First-principles data

As3P5Ta4 (P1) by LAK (remark: doubtful: it includes the strain energy of another functional's geometry) -> heat of formation -0.55 eV per atom
CdGeNa2SSe3 (Cm) by LDA (remark: doubtful: it includes the strain energy of another functional's geometry) -> E_mix (ref. Na2CdGeSe4 and Na2CdGeS4, both I-42m) 2.860 meV per atom
MoS3TaTe (P3m1), +1% biaxial strain in the (0001) plane by OFR2 -> magnetic moment per atom 0.13 μB/atom
C2N4NbTa5 (Amm2) by r2SCAN -> mean density of states in a window of roughly ±0.4 eV centred on E_F 0.229 states/eV per atom
I4InNa (I-4) by HSE06 -> heat of formation -0.97 eV per atom
Cu2GeS2Se (Imm2) by MACE-MPA-0 (machine-learned potential) -> Voigt–Reuss–Hill shear modulus 25.43 GPa, aggregate Young's modulus Y (VRH) 67.23 GPa, isotropic Poisson ratio (VRH) 0.322, isotropic aggregate V_P 4.493 km/s, v_t (polycrystal) 2.302 km/s, elastic Debye temperature θ_D 283.9 K
GeNi (P4/nmm) by MACE-MPA-0 (machine-learned potential) -> average volume per atom 13.3 Å3/atom [lab value: GeNi (Pnma): volume 13.40 Å³/atom (diffraction)]
PdSnSb2 (Cmmm) by r2SCAN (remark: without LO-TO splitting) -> ω_max(Γ) 177 cm⁻¹